DFT results

1. In₃Al₃SbP₂As₃ (101̄0) surface [P31m], d_slab = 18.6 Å: DFT-r2SCAN ionization energy 5.1 eV
2. w-BN [P63mc], (11-20) surface, 8.9 Å film: DFT (LDA) ionization energy 6.9 eV
3. ordered AlP₀.₅As₀.₅ (112̄0) surface [R3m], d_slab = 6.0 Å: PBE+D3 ionization energy 5.4 eV
4. CoAlO₃ (112̄0) surface [R3̄], d_slab = 9.6 Å: PBE+U ionization energy 6.3 eV
5. HfSnO₄ (100) surface [Cmmm], d_slab = 6.8 Å: PW91 ionization energy 7.7 eV
6. alpha-GeSe [Pnma], two-dimensional structure, thickness 1 layer: optB88-vdW ionization energy 4.7 eV; vs expt.: GeSe (orthorhombic (GeS-type, Pnma)): ionisation energy 5.47 eV (photoemission)
7. ordered GaTe₀.₂₅Se₀.₇₅ [Cm], two-dimensional structure, thickness 1 layer: DFT-r2SCAN (remark: doubtful) ionization energy 5.9 eV
8. Cu₃In₂AlO₆, (100) slab, ca. 14 Å thick, in the ordered crystal's own setting: DFT-PBEsol ionization energy 5.7 eV
9. Ge2Sb2Te5 [Cm], (010) surface, 6.0 Å film: DFT-r2SCAN ionization energy 4.6 eV
10. ferroelectric orthorhombic HfO₂ (100) surface, d_slab = 5.3 Å: DFT-PBE ionization energy 7.2 eV
11. Ge [Ia-3], (110) surface, 7.3 Å film, hydrogen-capped: DFT-PBE ionization energy 4.5 eV
12. ordered HgSe₀.₈Te₀.₂ (100) surface [I4̄m2], d_slab = 8.8 Å: PBEsol+D3 ionization energy 5.3 eV